DFT results

DFT-LDA run on InN (indium nitride), (0001) in-plane biaxial strain of +0.75% (remark: without LO-TO splitting) finished: ω_max(Γ) = 574 cm⁻¹ [expt.: InN (F-43m): highest zone-centre phonon 457 cm⁻¹ (film, Raman scattering)]
optB88-vdW run on TiPt2Al [P4/mmm] (remark: without LO-TO splitting) finished: ω_max(Γ) = 320 cm⁻¹
PET-OMat-S (machine-learned potential) run on LiCo2IO6 [R3] (remark: without LO-TO splitting) finished: ω_max(Γ) = 583 cm⁻¹
SevenNet-0+D3(BJ) (machine-learned potential) run on La2Y3ScSe9 [P3m1] (remark: without LO-TO splitting) finished: ω_max(Γ) = 198 cm⁻¹